Simulation summary

[r²SCAN] BaMgPt2Zn (space group I-4m2): bulk resistivity × MFP, c direction = 20.63 10⁻¹⁶ Ω m²
[optB88-vdW] NaCl-type SnSe: V/N = 28.6 Å3/atom; vs observed: volume 27.27 Å³/atom (diffraction)
[GGA-PBEsol] KLi2PS4 (space group I-42m): lowest zone-center optical phonon frequency (negative if imaginary) = 80.34 1/cm, direction-averaged optical dielectric constant = 4.283, n_avg (long-wavelength limit, mean over directions) = 2.070, optical anisotropy Δn (n_e − n_o) = 0.002
[r²SCAN] LuHfGe4 (space group Pm, No. 6): V/N = 18.8 Å3/atom
[GGA-PBEsol] Sc2ZrTiCu8 (space group I4/mmm, No. 139): incompressibility = 131 GPa
[r²SCAN] SrNbNO2 (space group P4mm, No. 99), +1.5% shear, axes [100] and [001]: lowest zone-center optical phonon frequency (negative if imaginary) = 139.3 1/cm, direction-averaged optical dielectric constant = 4.943, n_avg (long-wavelength limit, mean over directions) = 2.223
[HSE] Ni2Ga2Pb (space group P-3m1): V/N = 16.1 Å3/atom
[GGA-PBEsol] CdNb2O6 (space group C2/m, No. 12): m_e* = 1.41 m₀
[MACE-MPA-0 (machine-learned potential)] BaAl2SnO6 (space group R-3): second-order elastic constant C44 = 21.23 GPa, maximum zone-centre phonon frequency ω_max of the modelled cell = 590.9 1/cm, Poisson's ratio from the Hill-averaged bulk and shear moduli = 0.321, speed of sound (longitudinal, polycrystalline) = 6.158 km s⁻¹, polycrystalline transverse sound velocity = 3.160 km s⁻¹, θ_D^el = 429.3 K
[EV93] Rb3LaCl6 (space group C2/m, No. 12): calculated bandgap = 4.69 eV
[MACE-MPA-0 (machine-learned potential)] ZrFeRhGa (space group F-43m), +1.5% biaxial strain in the (001) plane (remark: without LO-TO splitting): top zone-centre optical mode = 198 1/cm
[PET-MAD-S 1.6 (machine-learned potential)] Zr2GaC (space group R3m) (remark: without LO-TO splitting): top zone-centre optical mode = 553 1/cm
[HSE03] Y4Ti4Ga3Ge (space group I4mm): calculated bandgap = 0.00 eV
[r²SCAN+rVV10] Ag2GaAl2 (space group P2/m, No. 10) (remark: doubtful: it includes the strain energy of another functional's geometry): ΔH_f = 0.14 eV per atom
[GGA-PBEsol] GeAl2O4 (space group Ama2, No. 40): hole effective mass (harmonic mean over directions) = 2.183 m₀, isotropic shear modulus μ (Hill approximation) = 30.48 GPa, Young's modulus (Voigt–Reuss–Hill average) = 76.27 GPa, maximum zone-centre phonon frequency ω_max of the modelled cell = 978.5 1/cm, Poisson's ratio from the Hill-averaged bulk and shear moduli = 0.251, speed of sound (longitudinal, polycrystalline) = 5.274 km s⁻¹
[r²SCAN+rVV10] SiSb2Te4 (space group R-3m, No. 166): cell parameter a = 4.226 Å, c-axis lattice parameter = 41.25 Å, calculated density = 6.107 g cm⁻³, average nearest-neighbor distance = 2.959 Å